Task: estimate the DFT (r2SCAN) result for NaTlSnO4 (space group Pnma).
Answer: crystallographic density D_x 7.38 g/cm³, decomposition energy ΔE_d (compound minus competing phases) 45 meV per atom and crystal binding energy relative to isolated atoms 4.00 eV atom⁻¹

Q: What does r2SCAN+rVV10 give for Ga2La2I (space group P63/mmc)?
A: The crystallographic density D_x is 6.47 g/cm³, the decomposition energy ΔE_d (compound minus competing phases) is 16 meV per atom, the crystal binding energy relative to isolated atoms is 4.29 eV atom⁻¹ and the total DOS at the Fermi energy is 0.43 per eV per atom.

Task: estimate the DFT (r2SCAN) result for Bi15YO24 (space group Pm).
Answer: atomic volume 17.1 Å³/atom

Q: What does r2SCAN+rVV10 give for Ba4Bi2Se (space group I-42d)?
A: The atomic volume is 40.1 Å³/atom.

Q: What does r2SCAN+U give for Tl2Cr3O12 (space group R-3)?
A: The shear modulus μ is 11 GPa and the E is 28 GPa.

Task: estimate the DFT (r2SCAN) result for ZnCo4FeSi2 (space group P4/mmm).
Answer: crystallographic density D_x 7.92 g/cm³, decomposition energy ΔE_d (compound minus competing phases) 18 meV per atom, crystal binding energy relative to isolated atoms 4.62 eV atom⁻¹ and total DOS at the Fermi energy 0.26 per eV per atom

Q: What does DFT (r2SCAN) give for Co4MgLa (space group F-43m)?
A: The net magnetic moment μ is 0.88 μB per atom.

As measured, TaAlCaO5 (P21/c) has a volume of 12.47 Å³/atom (170 K, diffraction).
Q: What does DFT (r2SCAN) give for TaAlCaO5 (space group P21/c)?
A: The atomic volume is 12.6 Å³/atom.

Experiment gives Cu2SiS3 (Cc) a density of 3.63 g/cm³ (low-temperature).
Task: estimate the DFT (r2SCAN) result for monoclinic Cu2SiS3.
Answer: crystallographic density D_x 3.99 g/cm³, decomposition energy ΔE_d (compound minus competing phases) 6 meV per atom and crystal binding energy relative to isolated atoms 4.10 eV atom⁻¹

Q: What does r2SCAN+rVV10 give for Ba3GeO (space group Imma)?
A: The atomic volume is 30.4 Å³/atom.

Task: estimate the DFT (r2SCAN) result for Ca4GeSi (space group P21/m).
Answer: theoretical minimum direct band gap 0.57 eV

Task: estimate the DFT (r2SCAN) result for Y2O4 (space group C2/m).
Answer: net magnetic moment μ 0.00 μB per atom

Task: estimate the DFT (r2SCAN) result for CoYSi (space group Pnma).
Answer: shear modulus μ 63 GPa and E 155 GPa

Task: estimate the r2SCAN+rVV10 result for the (023) surface of Sr5GeTe3 (space group Cmcm) (remark: may be polar).
Answer: γ_surf 0.57 J/m2

Task: estimate the DFT (r2SCAN) result for the AlCu12 (321) surface (space group Im-3).
Answer: workfunction 4.45 eV

Experiment gives CaSiO3 (C2/c) a formation enthalpy of -1629.5 kJ/mol (pseudowollastonite, 298 K).
Q: What does SCAN give for two-layer pseudowollastonite (monocalcium silicate) (space group C2/c)?
A: The heat of formation is -3.28 eV atom⁻¹.

Q: What does r2SCAN+rVV10 give for the Al5As3S3 (010) surface (space group I212121)?
A: The ionization potential is 6.39 eV.

Task: estimate the DFT (r2SCAN) result for the CuMg2 (115) surface (space group Fddd).
Answer: workfunction 3.89 eV

Task: estimate the r2SCAN+rVV10 result for AlGa2N3 (space group Cmc21).
Answer: atomic volume 11.0 Å³/atom

Q: What does hybrid DFT (HSE06) give for TiHf29O32N18 (space group Cm)?
A: The theoretical VBM–CBM gap is 1.22 eV.

Task: estimate the r2SCAN+U result for manganese(II) antimonate (space group P321).
Answer: K_0 159 GPa

Q: What does DFT (r2SCAN) give for Hf3Sc2Ge4 (space group Pnma)?
A: The atomic volume is 19.2 Å³/atom.

Task: estimate the evGW0 result for zinc hexafluorostannate (space group R-3).
Answer: theoretical VBM–CBM gap 9.06 eV

Task: estimate the DFT (r2SCAN) result for Tc8Ti10BaGe2 (space group P4/nmm).
Answer: crystallographic density D_x 6.93 g/cm³, decomposition energy ΔE_d (compound minus competing phases) 12 meV per atom and total DOS at the Fermi energy 0.69 per eV per atom